Within GFN1-xTB (tight binding), CHfN₅V₅ [P3m1] (under biaxial strain of -2.4% in the (0001) plane) (remark: doubtful: it relaxed to a cell whose proportions differ from the given one's by over 8%) is found to have an average volume per atom of 9 Å^3/atom. Within rev-vdW-DF2, CGePb₂ [P3m1] is found to have an average volume per atom of 24 Å^3/atom. CuInSn [I4mm] was studied in PET-OMat-S (machine-learned potential), where its average volume per atom equals 21 Å^3/atom. Al₂HfO₆Pb [P4/mmm] was studied in MACE-MPA-0 (machine-learned potential), where its average volume per atom equals 11 Å^3/atom. Within PET-OMat-S (machine-learned potential), MgSe₂Te₂Zn₃ [P3m1] (under biaxial strain of +2.4% in the (0001) plane) is found to have an average volume per atom of 29 Å^3/atom. Within PBE, LN-type O₃SnZn is found to have an average volume per atom of 12 Å^3/atom. Within SCAN, Ga₂NP [P-4m2] (-2.4% uniaxial deformation along [100]) is found to have an average volume per atom of 15 Å^3/atom. Pb2TiZrO6 [Fm-3m] was studied in MACE-MPA-0 (machine-learned potential), where its average volume per atom equals 14 Å^3/atom. BaGa₂O₆Sn [R32] was studied in PBEsol, where its average volume per atom equals 12 Å^3/atom. F₂HfO₂Pb [R3m] was studied in SevenNet-l3i5 (machine-learned potential), where its average volume per atom equals 14 Å^3/atom. Within r2SCAN, Nb₂Ru₉Ta [Cmmm] (under biaxial strain of +1.6% in the (100) plane) is found to have an average volume per atom of 15 Å^3/atom. When O2Ti (P42/mnm) is measured, the volume is 10.38 Å³/atom (diffraction). O₂Ti [P6₂22] was studied in GFN1-xTB (tight binding), where its average volume per atom equals 17 Å^3/atom.